Computed values

GW (G₀W₀@PBE) gives NaPSn (P6₃mc, #186) (+3% (101̄0) biaxial strain, out-of-plane dimension fixed) a calculated smallest direct gap of 1.199 eV.
r²SCAN predicts that ordered Hf₀.₅Zr₀.₅Cl₄ (P2, #3) (under an applied pressure of 8 GPa) has a calculated smallest direct gap of 3.404 eV.
r2SCAN+D3(BJ) predicts that w-boron nitride has a calculated smallest direct gap of 8.991 eV. In the lab, BN (hexagonal (h-BN), P63/mmc) shows a smallest direct gap of 6.45 eV (film, doped, 300 K, photocurrent excitation spectroscopy).
PBE gives ordered Bi₂Se₀.₅S₂.₅ (P2₁/m, #11) a calculated smallest direct gap of 1.318 eV.
r2SCAN+D3(BJ)-ATM gives ordered K₀.₅Li₀.₅AuS (Amm2, #38) (biaxial ε_∥ = +0.8%, (001) plane) a calculated smallest direct gap of 2.429 eV.
PBE+D3(BJ) predicts that InGa2Al3N6 (P3m1) has a calculated smallest direct gap of 1.250 eV.
LDA predicts that ordered Sn₀.₅Si₀.₅AlO₃ (R3, #146) has a calculated smallest direct gap of 2.368 eV.
GW (G₀W₀@PBE) gives Mg2CdZnO4 (P3m1) (+2% biaxial strain in the (11-20) plane) a calculated smallest direct gap of 1.951 eV.
PBEsol predicts that Al3As2Sb (I-4m2) has a calculated smallest direct gap of 1.104 eV.
revPBE predicts that cubic perovskite PbSnO3 (Pm-3m) has a calculated smallest direct gap of 3.006 eV. Experiment gives PbSnO3 (Fd-3m) a band gap of 2.8 eV (powder, UV-vis diffuse reflectance).
PBEsol predicts that Ge2Si3 (Cm) has a calculated smallest direct gap of 0.761 eV.
HSE06@PBE predicts that YNbO4 (P-4m2) (at 12 GPa) has a calculated smallest direct gap of 4.220 eV. In experiments on YNbO4 (monoclinic fergusonite, C2/c) at ambient pressure, the band gap is 4.55 eV (powder, UV-vis diffuse reflectance).
r²SCAN gives Al₂N₅Sc₂Y (R3̄m, #166) a calculated smallest direct gap of 1.861 eV.
PBE0 gives dicopper oxide (Pn3̄m, #224) a calculated smallest direct gap of 2.740 eV. Experiment gives Cu2O (Pn-3m) a band gap of 2.17 eV (0 K).
GW (G₀W₀@PBE) predicts that ordered In₀.₂₅Ga₀.₇₅P₀.₂₅As₀.₇₅ (Pmm2, #25) has a calculated smallest direct gap of 0.835 eV.
HSE06@PBE predicts that vacancy-ordered double perovskite cesium hexachlorostannate(IV) (Fm3̄m, #225) has a calculated smallest direct gap of 3.969 eV. Experimentally, it has an optical gap of 4.4 eV (cubic vacancy-ordered perovskite, powder, optical absorption).